First-principles data

1. Mg3Y2P4 (space group P-43m), using the Mg3Y2As4 cell parameters: DFT-r2SCAN mean distance to the nearest neighbour 2.714 Å, mean distance from the P site to its 5 nearest neighbours 2.748 Å
2. Si3N4 (space group P63/m), P = 20 GPa, starting from P63: DFT-PBE enthalpy relative to the I-43d structure 2.12 meV/atom
3. Si4CGe3 (space group Amm2), +1.5% [100] uniaxial strain: DFT-PBEsol longest distance from Ge to its first shell of neighbours 2.443 Å
4. AgNO3 (space group R-3c), using the NaNO3 cell parameters: HSE06@PBE calculated smallest direct gap 3.141 eV
5. AgY2Ge2 (space group P4/mbm): DFT-PBE energy of formation -0.74 eV per atom
6. rock-salt ErP: TPSS (remark: not the ground state) volume 22.0 Å³ per atom
7. ZrTi3O8 (space group Cm), +1.6% biaxial strain in the (100) plane: r²SCAN+D3(BJ)-ATM volume 12.8 Å³ per atom
8. Mg4STe3 (space group P-4m2), +1.5% biaxial strain in the (001) plane: DFT-PBEsol calculated smallest direct gap 2.135 eV
9. InGaN2 (space group P-4m2): HSE06@PBE calculated band gap 1.34 eV [experiment: In0.5Ga0.5N (alloy, wurtzite, P63mc): band gap = 1.75 eV (film, 295 K, optical absorption)]
10. TaTi3C4 (space group P-43m): GFN1-xTB (tight binding) shear modulus (Hill average) 31.02 GPa, Young's modulus (Hill average) 88.18 GPa, elastic constant C11 234.0 GPa, elastic constant C12 162.7 GPa, elastic constant C44 28.27 GPa
11. Th2Pd (space group I4/mcm): DFT-PBEsol density of states within about 0.2 eV of the Fermi level 1.113 states/eV per atom, shear modulus (Hill average) 23.97 GPa, Young's modulus (Hill average) 66.22 GPa, elastic constant C11 143.0 GPa, elastic constant C12 91.93 GPa, elastic constant C13 65.42 GPa
12. Sn2BiNbO6 (space group Pmm2): r²SCAN+rVV10 (remark: doubtful) mean electron mass 0.71 electron masses
13. zinc-blende InP (space group F-43m), under biaxial strain of +1% in the (001) plane: MACE-MPA-0 (machine-learned potential) energy relative to the unstrained cell 1.320 meV/atom, mean in-plane stress, positive in tension 0.786 GPa
14. Mo4SSe7 (space group Cm): DFT (LDA) (remark: doubtful) mean electron mass 0.53 electron masses
15. InGaAl2N4 (space group Cm): DFT-PBE lattice constant a 11.95 Å, lattice constant b 3.252 Å, lattice constant c 5.657 Å, density 5.023 g/cm³, mean distance to the nearest neighbour 1.944 Å, β of the conventional cell 117.7 °
16. CaH2GeO4 (space group I-42d), at p = 3 GPa: DFT-r2SCAN (remark: doubtful: two programs disagree under PBEsol) shortest distance from Ge to its first shell of neighbours 1.756 Å, longest distance from Ge to its first shell of neighbours 1.756 Å